Calculated properties

formula, symmetry, system, functional, remark, result, experimental value
GaSe (gallium monoselenide), -, "2D sheet, bilayer, parallel stacking, Se over Se", DFT-LDA, -, calculated energy gap 1.49 eV, -
WNbSeSTe2, "P3m1, trigonal", 1:1 superlattice, DFT (PBE), doubtful: it includes the strain energy of another functional's geometry, heat of formation -0.50 eV/atom, -
WNbSe2S2, "P-6m2, hexagonal", 2:2 superlattice, DFT (PBE), doubtful: it includes the strain energy of another functional's geometry, heat of formation -0.80 eV/atom, -
H2CaCdO2Cl2, "P3m1, trigonal", 3:3 superlattice, DFT (r2SCAN), -, V/N 15.5 Å3/atom, -
ordered Cd0.5Zn0.5Se, "P-4m2, tetragonal", -, HSE06@PBE, -, calculated energy gap 1.55 eV, "Cd0.5Zn0.5Se (alloy, F-43m): band gap 2.1 eV (experimental value quoted from Adachi's 2009 compilation)"
SbAsS2I2, "Pmc21, orthorhombic", 2:2 superlattice, rev-vdW-DF2, -, conduction-band effective mass 0.29 m₀, -
Li3PS4, I-42m, -, DFT (PBE), -, conduction-band effective mass 1.14 m₀, -
PtSe2 (platinum(IV) selenide), -, "2D sheet, 2L, parallel, top-layer Se over bottom-layer Pt", DFT-LDA, -, calculated Eg^dir 1.065 eV, -